{"formula": "AgCuS6", "sg": "C2/m", "xc": "r2SCAN+rVV10", "formation energy from the elements [eV/atom]": 0.0}
{"formula": "Ca2NF", "sg": "Fd-3m", "xc": "GW (G0W0@r2SCAN)", "calculated band gap [eV]": 3.6}
{"formula": "Mg4Ag3Zn2", "sg": "C2/m", "xc": "r2SCAN", "elastic tensor component C11 [GPa]": 127, "elastic tensor component C12 [GPa]": 47.7, "elastic tensor component C13 [GPa]": 26.4, "elastic tensor component C22 [GPa]": 127, "elastic tensor component C23 [GPa]": 27.1, "elastic tensor component C33 [GPa]": 145}
{"formula": "LiSnVCl6", "sg": "P-31c", "xc": "r2SCAN+U", "mh* (ab plane) [m0]": 1.3, "hole eff. mass (c direction) [m0]": 0.74}
{"formula": "ScMnFeB2", "sg": "I-4m2", "xc": "r2SCAN", "remark": "metallic, and in good metals electrons carry most of the heat", "Pugh's ductility index (B/G)": 1.65, "longitudinal speed of sound [km/s]": 7.82, "shear wave velocity [km/s]": 4.53, "average elastic wave velocity vm [km/s]": 5.03, "ΘD [K]": 680, "minimal lattice thermal conductivity (k_min) [W m⁻¹ K⁻¹]": 1.9}
{"formula": "BaAu4As2", "sg": "C2/m", "xc": "r2SCAN+rVV10", "remark": "elastically unstable", "elastic tensor component C44 [GPa]": -10.4, "elastic tensor component C55 [GPa]": 20.8, "elastic tensor component C66 [GPa]": -0.4, "elastic tensor component C15 [GPa]": 26.5, "elastic tensor component C25 [GPa]": 7.8, "elastic tensor component C35 [GPa]": 1.2}
{"formula": "CaLa2Pt4Ge3", "sg": "P-4m2", "xc": "r2SCAN", "electronic density of states N(EF) with SO coupling [per eV per atom]": 0.54}
{"formula": "Ba7ZnBi2O2", "sg": "I4/mmm", "xc": "r2SCAN+rVV10", "mean atomic volume [Å^3/atom]": 35}
{"formula": "Sc9Zr4Al11", "sg": "Cmmm", "xc": "r2SCAN", "net magnetization [Bohr magnetons per atom]": 0.0}
{"formula": "RbBaUS4", "sg": "I4mm", "xc": "r2SCAN+rVV10 shifted to the HSE06 gap", "calculated excess of the optical onset over the energy gap [eV]": 0.29, "energy at which direct absorption first reaches 10 per micrometre [eV]": 2.85, "α_dir(589 nm) [per μm]": 0.00, "photovoltaic efficiency limit of a 0.5 μm film from direct optical transitions [%]": 12.1}
{"formula": "Pt13In9", "sg": "C2/m", "xc": "r2SCAN", "modulus of rigidity [GPa]": 45.8, "Young's modulus E [GPa]": 126, "transverse contraction ratio": 0.37, "calculated density [g/cm^3]": 15.2, "B [GPa]": 168, "universal anisotropy": 0.84}
{"formula": "Li2CeVO4", "sg": "I-4m2", "xc": "r2SCAN+U shifted to the HSE06 gap", "refractive index perpendicular to the c axis at 589 nm": 2.87, "n (E ∥ c, λ = 589 nm)": 3.15}
{"formula": "Cs3Pm2HoS6", "sg": "C2/m", "xc": "r2SCAN+rVV10", "cesium 5p occupation number per atom": 6.0, "occupied Cs 5p band centre relative to the VBM [eV]": -7.89, "promethium 5d occupation number per atom": 1.8, "holmium 5d occupation number per atom": 1.8, "sulfur 3p occupation number per atom": 4.9, "occupied S 3p band centre relative to the VBM [eV]": -1.28}
{"formula": "Sc2PtCu", "sg": "Fm-3m", "xc": "r2SCAN", "average net Bader charge per Sc atom [e]": 1.60, "average net Bader charge per Pt atom [e]": -2.27, "average net Bader charge per Cu atom [e]": -0.94}
{"formula": "FeMoO4F", "sg": "P4/nmm", "xc": "r2SCAN+U", "electron effective mass m* [m0]": 3.80}
{"formula": "Na3Ac2PuTe6", "sg": "C2/m", "xc": "r2SCAN+rVV10", "shortest Pu–Te bond length [Å]": 3.18, "shortest Na–Te bond length [Å]": 3.23, "shortest Ac–Te bond length [Å]": 3.30}
{"formula": "CaPt4Ga2", "sg": "P42/mnm", "xc": "r2SCAN", "average net Bader charge per Ca atom [e]": 1.46, "average net Bader charge per Pt atom [e]": -0.69, "average net Bader charge per Ga atom [e]": 0.65}
{"formula": "Ruddlesden-Popper Sr2TiO4", "sg": "I4/mmm", "xc": "r2SCAN shifted to the HSE06 gap", "refractive index n (λ → ∞)": 2.05, "electronic contribution to the dielectric constant": 4.21, "index of refraction at 589 nm": 2.11, "optical birefringence (λ → ∞)": 0.030, "589 nm birefringence": 0.032, "νd": 24, "experiment": "electronic permittivity 4.5 (powder, infrared reflectivity fit)"}
{"formula": "ZrTa2Ga2", "sg": "P4/mbm", "xc": "r2SCAN", "abs. cross section per particle volume (small sphere in water, 400–700 nm) [μm²/μm³]": 13, "abs. cross section per particle volume (small sphere in water, 700–1350 nm) [μm²/μm³]": 6.5}
{"formula": "EuTeO4", "sg": "P2", "xc": "r2SCAN", "tellurium 5p occupation number per atom": 1.4, "occupied Te 5p band center relative to the Fermi level [eV]": -6.65, "oxygen 2p occupation number per atom": 4.9, "occupied O 2p band center relative to the Fermi level [eV]": -4.00}
{"formula": "LuCu6O8", "sg": "Fm-3m", "xc": "r2SCAN", "mean atomic spin moment of copper including its induced spin density [Bohr magnetons]": 0.59}
{"formula": "Sr5SnSe6", "sg": "C2/m", "xc": "r2SCAN+rVV10", "elastic tensor component C46 [GPa]": 13.8}
{"formula": "Ag3(CO3)2", "sg": "P-1", "xc": "r2SCAN+rVV10", "net magnetization [Bohr magnetons per atom]": 0.0}
{"formula": "Sr3Sc2Ge3O12 garnet", "xc": "r2SCAN", "VB1–VB2 splitting [eV]": 0.00}
{"formula": "Ba3EuBr4F4", "sg": "P4mm", "xc": "HSE06", "calculated band gap [eV]": 3.3}
{"formula": "BaIrGa3", "sg": "Pm-3m", "xc": "r2SCAN", "shortest Ir–Ga bond length [Å]": 2.42, "shortest Ba–Ga bond length [Å]": 3.43}
{"formula": "Ba(O2)2", "sg": "P21/c", "xc": "r2SCAN shifted to the HSE06 gap", "calculated excess of the optical onset over the energy gap [eV]": 0.05, "energy at which direct absorption first reaches 10 per micrometre [eV]": 2.56, "α_dir(589 nm) [per μm]": 0.00, "photovoltaic efficiency limit of a 0.5 μm film from direct optical transitions [%]": 14.9}
{"formula": "Cu2AgAu6", "sg": "C2/m", "xc": "r2SCAN", "electronic density of states N(EF) with SO coupling [per eV per atom]": 0.28}
{"formula": "NaBiH2F8", "sg": "P-1", "xc": "r2SCAN+rVV10", "electron effective mass m* [m0]": 1.60}
{"formula": "CaZn5", "sg": "P6/mmm", "xc": "r2SCAN", "energy width ΔE of the hyperbolic window [eV]": 0.00, "mean imaginary part of the interband dielectric function from 800 to 2500 nm": 29}
{"formula": "Bi7Ta3O18", "sg": "C2/m", "xc": "r2SCAN", "bismuth 6s occupation number per atom": 1.8, "occupied Bi 6s band centre relative to the VBM [eV]": -8.34, "bismuth 6p occupation number per atom": 1.3, "occupied Bi 6p band centre relative to the VBM [eV]": -3.91, "tantalum 5d occupation number per atom": 2.3, "occupied Ta 5d band centre relative to the VBM [eV]": -4.32}
{"formula": "Sr3Ni2Sn4", "sg": "C2/m", "case": "119Sn Mössbauer spectrum", "xc": "r2SCAN", "mean IS (vs. CaSnO3 or SnO2) [mm/s]": 2.02}